Computed values

DFT (LDA) run on defect chalcopyrite Ga2ZnS4 finished: ΔE_f = -0.77 eV atom⁻¹
vdW-DF3-opt2 run on SbSeI (space group Pnma) finished: ΔE_f = -0.32 eV atom⁻¹ [measured: formation enthalpy -22.3 kcal/mol (vapour pressure measurement)]
DFT-HSE06 run on Sn4Ni3 (space group C2/m) finished: ΔE_f = -0.26 eV atom⁻¹ [measured: formation enthalpy -168 kJ/mol, or -0.249 eV per atom]
DFT-PBE run on Sc5Ga3 (space group P63/mcm) finished: ΔE_f = -0.52 eV atom⁻¹ [measured: formation enthalpy -475.2 kJ/mol, or -0.6156 eV/atom (powder, 298 K, direct synthesis calorimetry)]
DFT-r2SCAN run on Ta4AlC3 (space group P63/mmc) finished: ΔE_f = -0.65 eV atom⁻¹
B3LYP run on CuCrO2 (space group R-3m) finished: ΔE_f = -1.86 eV atom⁻¹ [measured: formation enthalpy -670.8 kJ/mol (delafossite 3R, powder, 298 K, third-law analysis of literature emf data with measured heat capacity)]
DFT-HSE06 run on TeCl4 (space group C2/c) (remark: it relaxed far from the starting structure) finished: ΔE_f = -0.63 eV atom⁻¹ [measured: formation enthalpy -77.4 kcal/mol, or -0.671 eV/atom (298 K)]
r2SCAN0 run on AlInP2 (space group I-42d) finished: ΔE_f = -0.62 eV atom⁻¹
DFT-PBEsol run on In2MgS4 (space group Imma) finished: ΔE_f = -0.85 eV atom⁻¹
DFT-PBE run on NaBa4Sb3O12 (space group Im-3m) finished: ΔE_f = -2.10 eV atom⁻¹
DFT-r2SCAN run on A15 AuNb3 finished: ΔE_f = -0.12 eV atom⁻¹
DFT-r2SCAN run on Fe2P-type Pd2Ge finished: ΔE_f = -0.52 eV atom⁻¹
BLYP run on TaTl3S4 (space group I-43m) finished: ΔE_f = -0.83 eV atom⁻¹
DFT-r2SCAN run on Ag2Y (space group I4/mmm) finished: ΔE_f = -0.32 eV atom⁻¹ [measured: formation enthalpy -79.8 kJ/mol (high-temperature direct synthesis calorimetry)]
HSEsol run on theta-Al2Cu (space group I4/mcm) finished: ΔE_f = -0.16 eV atom⁻¹ [measured: formation enthalpy -40.2 kJ/mol (θ)]
HSEsol run on olivine-type Cd2GeO4 finished: ΔE_f = -1.47 eV atom⁻¹